| formula | symmetry | observed | theory | remark | result |
|---|---|---|---|---|---|
| B2 MgAg | - | - | GGA-PBEsol | - | ω_max(Γ) of the simulation cell 248.0 cm-1; Poisson's ratio (Voigt–Reuss–Hill average) 0.312; polycrystalline P-wave velocity 4.315 km s⁻¹; v_t (polycrystal) 2.256 km s⁻¹; θ_D from elastic constants 288.6 K |
| GaBP2 | P-4m2 | - | GGA-PBEsol | - | ω_max(Γ) of the simulation cell 675.3 cm-1 |
| NbIr3 | Pm-3m | - | GGA-PBEsol | - | ω_max(Γ) of the simulation cell 217.4 cm-1; Poisson's ratio (Voigt–Reuss–Hill average) 0.232; polycrystalline P-wave velocity 5.862 km s⁻¹; v_t (polycrystal) 3.463 km s⁻¹; θ_D from elastic constants 467.0 K |
| Li8Te3O | Pm-3m | - | PET-MAD-S 1.6 (machine-learned potential) | - | ω_max(Γ) of the simulation cell 475.4 cm-1 |
| Nb6InSn | Pm-3 | - | PET-OMAD-S (machine-learned potential) | - | ω_max(Γ) of the simulation cell 194.2 cm-1 |
| ordered Na0.75Li1.25O | P-43m | - | PET-OMAD-S (machine-learned potential) | - | ω_max(Γ) of the simulation cell 537.0 cm-1 |
| Li3La | Pm-3m | - | PET-OMAD-S (machine-learned potential) | - | ω_max(Γ) of the simulation cell 272.5 cm-1 |
| Ga4PN3 | P-43m | - | GGA-PBEsol | - | ω_max(Γ) of the simulation cell 551.0 cm-1; ΔH_mix relative to GaP (F-43m) and GaN (F-43m) 206.6 meV/atom |
| fcc niobium dihydride | - | - | GGA-PBE | - | ω_max(Γ) of the simulation cell 1334 cm-1; Poisson's ratio (Voigt–Reuss–Hill average) 0.306; polycrystalline P-wave velocity 6.593 km s⁻¹; v_t (polycrystal) 3.487 km s⁻¹; θ_D from elastic constants 580.4 K |
| ordered PbTe0.75S0.25 | Pm-3m | - | GGA-PBEsol | doubtful | ω_max(Γ) of the simulation cell 95.86 cm-1 |
| CuAu-ordered AlGaAs2 | P-4m2 | - | GFN1-xTB (tight binding) | - | ω_max(Γ) of the simulation cell 328.4 cm-1 |
| rock-salt sodium bromide | - | Poisson's ratio = 0.264 (rock salt, 295 K, Hill average of single-crystal elastic constants, ultrasonic pulse), longitudinal speed of sound = 3.33 km/s (298 K), transverse speed of sound = 1.912 km/s (rock salt, 300 K, Hill average of single-crystal elastic constants, ultrasonic pulse), Debye temperature = 225 K (rocksalt, calorimetric, low-temperature limit) | GGA-PBEsol | - | ω_max(Γ) of the simulation cell 150.3 cm-1; Poisson's ratio (Voigt–Reuss–Hill average) 0.263; polycrystalline P-wave velocity 3.432 km s⁻¹; v_t (polycrystal) 1.946 km s⁻¹; θ_D from elastic constants 217.8 K |
| ScPd | Pm-3m | Debye temperature = 310 K (CsCl type, calorimetric, extrapolated to 0 K) | GGA-PBEsol | - | ω_max(Γ) of the simulation cell 244.3 cm-1; Poisson's ratio (Voigt–Reuss–Hill average) 0.347; polycrystalline P-wave velocity 5.003 km s⁻¹; v_t (polycrystal) 2.421 km s⁻¹; θ_D from elastic constants 312.4 K |
| bcc tungsten | - | Poisson's ratio = 0.28 (polycrystal, 295 K), longitudinal speed of sound = 5.22 km/s (polycrystal, 295 K), transverse speed of sound = 2.89 km/s (polycrystal, 295 K), Debye temperature = 310 K (bcc, mean value) | GGA-PBEsol | - | ω_max(Γ) of the simulation cell 182.2 cm-1; Poisson's ratio (Voigt–Reuss–Hill average) 0.292; polycrystalline P-wave velocity 5.261 km s⁻¹; v_t (polycrystal) 2.849 km s⁻¹; θ_D from elastic constants 378.3 K |
| InBP2 | P-4m2 | - | GGA-PBEsol | - | ω_max(Γ) of the simulation cell 635.8 cm-1 |
| ordered Sr0.75Ca0.25S | Pm-3m | - | GGA-PBEsol | - | ω_max(Γ) of the simulation cell 232.1 cm-1; ΔH_mix relative to SrS (Fm-3m) and CaS (Fm-3m) 21.06 meV/atom |